We ran LDA on TlCaLaMoO6 [No. 216] and found that its calculated VBM–CBM gap is 1.55 eV.

We ran PW91 on GeSiO4 [Cmmm] and found that its calculated VBM–CBM gap is 3.09 eV.

We ran LDA on MgCdSSe [No. 160] and found that its calculated VBM–CBM gap is 1.56 eV.

We ran PBE on Ti12Cd2TlSn [P-6m2] (on the lattice of Ti12In2TlSn) and found that its calculated VBM–CBM gap is 0.00 eV.

When Sr2ZrTiO6 [I4/m] (+3.6% shear strain between [100] and [001]) is calculated with PBEsol, the calculated VBM–CBM gap is 2.61 eV.

We ran GW (G0W0@PBE) on ordered Sc0.5Al0.5N [No. 123] (external pressure of 6 GPa) and found that its calculated VBM–CBM gap is 1.69 eV.

We ran HSE06 on Cd3S2Se [P3m1] and found that its calculated VBM–CBM gap is 1.71 eV.

When MoSiC2 [P63mc] (at 6 GPa) is calculated with PBE, the calculated VBM–CBM gap is 0.00 eV.

We ran PBEsol on In2AlSb3 [I-4m2] (-0.5% biaxial strain in the (001) plane) and found that its calculated VBM–CBM gap is 0.20 eV.

Measurements on PbS0.5Se0.5 (alloy, Fm-3m) find a band gap of 0.33 eV (300 K). When ordered PbS0.5Se0.5 [No. 166] is calculated with r2SCAN, the calculated VBM–CBM gap is 0.66 eV.

We ran HSE06@PBE on a sheet of In3GaSe3S and found that its calculated VBM–CBM gap is 2.47 eV.

Experimentally, AsSe (amorphous) has an optical gap of 2.0 eV (approximate). We ran PBE on AsSe [No. 225] and found that its calculated VBM–CBM gap is 0.00 eV.

When smithsonite (ZnCO3) [No. 167] (-3.6% strain along the [0001] axis, no transverse cell relaxation) is calculated with GLLB-SC, the calculated VBM–CBM gap is 6.59 eV.

When AuSe2NbO7 [No. 63] (at the lattice parameters of AgSe2NbO7) is calculated with vdW-DF-cx, the calculated VBM–CBM gap is 0.57 eV.

When GaB3N2P2 [No. 25] is calculated with PBE+D3(BJ), the calculated VBM–CBM gap is 0.31 eV.

We ran HSE06@PBE on W2SSeTe2 [P3m1] (at 1 GPa) and found that its calculated VBM–CBM gap is 1.02 eV.

We ran HSE06@PBE on In4GaAlP6 [No. 8] ([001]–[010] shear strain: +3.38%) and found that its calculated VBM–CBM gap is 1.71 eV.

We ran LDA on CoPtPdMn [No. 47] (-1.6% [010] uniaxial strain) and found that its calculated VBM–CBM gap is 0.00 eV.

In the lab, GaP (F-43m) shows a band gap of 2.25 eV (zincblende, 300 K). We ran r2SCAN on zinc-blende GaP [F-43m] and found that its calculated VBM–CBM gap is 1.91 eV.

When Ca3BN3 [P4/mmm] is calculated with r2SCAN, the calculated VBM–CBM gap is 0.81 eV.

When a two-dimensional structure of Sb2Se2Te is calculated with HSE06, the calculated VBM–CBM gap is 1.11 eV.

When GeSe (Pnma) is measured, the band gap is 1.2 eV (optical). We ran HSE06 on α-GeSe [Pnma] and found that its calculated VBM–CBM gap is 1.38 eV.

As measured, ZnSe0.5Te0.5 (alloy, F-43m) has a band gap of 2.3 eV. We ran optB88-vdW on ordered ZnSe0.5Te0.5 [No. 156] and found that its calculated VBM–CBM gap is 0.37 eV.

We ran rSCAN on Na2TiMoO6 [No. 146] (+3% biaxial strain parallel to (0001)) and found that its calculated VBM–CBM gap is 2.35 eV.